First-principles data

When FeCo2Ge (Fm-3m) is measured, the saturation moment per atom is 1.39 μB (at 4.2 or 5 K).
Q: What does GGA-PBE give for Heusler FeCo2Ge (space group Fm-3m)?
A: The net magnetic moment μ is 1.4 μB/atom.

Q: What does PBE+U give for LiMnP2O7 (space group No. 4)?
A: The net magnetic moment μ is 0.4 μB/atom.

Task: estimate the r²SCAN result for Pb2MnB2O6 (space group No. 14).
Answer: net magnetic moment μ 0.0 μB/atom

Task: estimate the r²SCAN result for MgAg2CrF7 (space group No. 74).
Answer: net magnetic moment μ 0.3 μB/atom

Experiment gives Fe3Co (phase not stated) a saturation moment per atom of 2.5 μB (approximate peak value of Fe-Co alloys near this composition).
Q: What does r²SCAN give for Fe3Co (space group P4/mmm)?
A: The net magnetic moment μ is 2.4 μB/atom.

Q: What does HSE give for CrVS4 (space group Imma) (at 2 GPa)?
A: The net magnetic moment μ is 0.5 μB/atom.

Task: estimate the GGA-PBE result for Y3Ni3Sb4 (space group No. 220).
Answer: net magnetic moment μ 0.0 μB/atom

Task: estimate the RPBE result for RuCo2Pt3Ni2 (space group No. 99).
Answer: net magnetic moment μ 0.5 μB/atom

Q: What does r²SCAN give for TiCo2 (space group No. 194) (remark: doubtful)?
A: The net magnetic moment μ is 0.5 μB/atom.

Q: What does GGA-PBEsol give for CuMnO2 (space group P-1) (+1.5% biaxial strain in the (001) plane)?
A: The net magnetic moment μ is 0.0 μB/atom.

Task: estimate the r²SCAN result for Co2Pt2SiGe (space group No. 187).
Answer: net magnetic moment μ 0.5 μB/atom

Q: What does PBE+U give for Li5MnF8 (space group Cmmm)?
A: The net magnetic moment μ is 0.3 μB/atom.

Q: What does GGA-PBE give for Mo3Mn3B4 (space group Pm)?
A: The net magnetic moment μ is 0.0 μB/atom.

Experiment gives Ni0.75Pd0.25 (alloy, Fm-3m) a saturation moment per atom of 0.59 μB.
Task: estimate the WC result for L12 PdNi3.
Answer: net magnetic moment μ 0.6 μB/atom

Q: What does PBE+U give for EuCu2Zn3 (space group No. 62)?
A: The net magnetic moment μ is 1.2 μB/atom.

Q: What does r²SCAN give for Tl3BiV2O8 (space group No. 164)?
A: The net magnetic moment μ is 0.0 μB/atom.

Task: estimate the r²SCAN result for Fe3Pt2Pd3Ag4 (space group No. 10) (remark: not the ground state).
Answer: net magnetic moment μ 1.0 μB/atom

Q: What does LDA give for HfMo2ReS8 (space group No. 156) (uniaxially strained by -3% along [0001])?
A: The net magnetic moment μ is 0.0 μB/atom.

Q: What does LDA give for Ru3Al (space group No. 225) (under an applied pressure of 12 GPa)?
A: The net magnetic moment μ is 0.0 μB/atom.

Task: estimate the GGA-PBEsol result for VOTe (space group No. 31).
Answer: net magnetic moment μ 0.5 μB/atom

Q: What does GGA-PBE give for CoNiSi (space group F-43m) (on the lattice of PtNiSi)?
A: The net magnetic moment μ is 0.6 μB/atom.

Task: estimate the LDA result for FeTe (space group No. 225) (remark: not the ground state).
Answer: net magnetic moment μ 1.4 μB/atom

Experiment gives unstrained EuSe (NaCl type, Fm-3m) a saturation moment per atom of 3.35 μB (0 K, ferromagnetic state in applied field).
Task: estimate the LDA result for EuSe (space group No. 225) (at the lattice parameters of EuS).
Answer: net magnetic moment μ 3.4 μB/atom

Q: What does GGA-PBE give for hexagonal Gd2O2S (space group P-3m1)?
A: The net magnetic moment μ is 2.8 μB/atom.